Computed values

[r2SCAN] ReO3-type UO3: electronic dielectric permittivity ε_el (r2SCAN meta-GGA) = 5.84
[r2SCAN] AgScS2 [P3m1]: electronic dielectric permittivity ε_el (r2SCAN meta-GGA) = 7.41
[r2SCAN] Ge2PoO6 [P-31m, #162]: electronic dielectric permittivity ε_el (r2SCAN meta-GGA) = 5.16
[r2SCAN] wurtzite-derived TiZnN2: electronic dielectric permittivity ε_el (r2SCAN meta-GGA) = 7.27
[r2SCAN] γ′-GaSe [R-3m]: electronic dielectric permittivity ε_el (r2SCAN meta-GGA) = 6.78 [lab value: GaSe (phase not stated): electronic permittivity = 7 (single crystal, optical dielectric constant)]
[r2SCAN] TiHf2GeO8 [I-4, #82]: electronic dielectric permittivity ε_el (r2SCAN meta-GGA) = 4.86
[r2SCAN] TlF [Pmmn, #59]: electronic dielectric permittivity ε_el (r2SCAN meta-GGA) = 4.32
[r2SCAN] CaMg2As2 [P-3m1]: electronic dielectric permittivity ε_el (r2SCAN meta-GGA) = 7.67
[r2SCAN] CaSiP2 [I-42d]: electronic dielectric permittivity ε_el (r2SCAN meta-GGA) = 8.77
[r2SCAN] monoclinic NaSbS2: electronic dielectric permittivity ε_el (r2SCAN meta-GGA) = 7.34
[r2SCAN] rhombohedral LaOF: electronic dielectric permittivity ε_el (r2SCAN meta-GGA) = 3.41
[r2SCAN] CaCl2-type CaBr2: electronic dielectric permittivity ε_el (r2SCAN meta-GGA) = 3.07
[r2SCAN] BaTeO3 [Pna2_1, #33]: electronic dielectric permittivity ε_el (r2SCAN meta-GGA) = 3.80
[r2SCAN] ZnLiKO2 [C2/m, #12]: electronic dielectric permittivity ε_el (r2SCAN meta-GGA) = 3.15
[r2SCAN] double perovskite MoMgSr2O6 [I4/m, #87]: electronic dielectric permittivity ε_el (r2SCAN meta-GGA) = 4.42
[r2SCAN] AuKS [Cmcm, #63]: electronic dielectric permittivity ε_el (r2SCAN meta-GGA) = 4.17
[r2SCAN] TlBrO3 [R3m, #160]: electronic dielectric permittivity ε_el (r2SCAN meta-GGA) = 3.64
[r2SCAN] La2HgS2Br4 [C2/m]: electronic dielectric permittivity ε_el (r2SCAN meta-GGA) = 4.66
[r2SCAN] MoO3·H2O [P2_1, #4]: electronic dielectric permittivity ε_el (r2SCAN meta-GGA) = 4.42
[r2SCAN] In2CaN2 [P6_3/mmc, #194]: electronic dielectric permittivity ε_el (r2SCAN meta-GGA) = 8.28
[r2SCAN] NaCs2BAs2 [Immm, #71]: electronic dielectric permittivity ε_el (r2SCAN meta-GGA) = 4.69
[r2SCAN] CsSrPSe2S2 [Pnma]: electronic dielectric permittivity ε_el (r2SCAN meta-GGA) = 4.09
[r2SCAN] In3AsSe2I2 [Imm2, #44]: electronic dielectric permittivity ε_el (r2SCAN meta-GGA) = 6.55
[r2SCAN] gamma-CuI: electronic dielectric permittivity ε_el (r2SCAN meta-GGA) = 5.70 [lab value: electronic permittivity = 4.84]
[r2SCAN] LuTeI [P3m1, #156]: electronic dielectric permittivity ε_el (r2SCAN meta-GGA) = 5.86
[r2SCAN] Al4CaSrSe8 [P422, #89]: electronic dielectric permittivity ε_el (r2SCAN meta-GGA) = 5.14
[r2SCAN] BaSrTe2O6 [P1, #1]: electronic dielectric permittivity ε_el (r2SCAN meta-GGA) = 3.46
[r2SCAN] HfSrTl2S4 [C2/c, #15]: electronic dielectric permittivity ε_el (r2SCAN meta-GGA) = 7.04
[r2SCAN] Ba2NI [P6_3/mmc, #194]: electronic dielectric permittivity ε_el (r2SCAN meta-GGA) = 5.67
[r2SCAN] alumotantite (TaAlO4): electronic dielectric permittivity ε_el (r2SCAN meta-GGA) = 4.50
[r2SCAN] Rb2H2TeSe [Pmc2_1, #26]: electronic dielectric permittivity ε_el (r2SCAN meta-GGA) = 4.01
[r2SCAN] BaMgH4 [Cmcm]: electronic dielectric permittivity ε_el (r2SCAN meta-GGA) = 4.18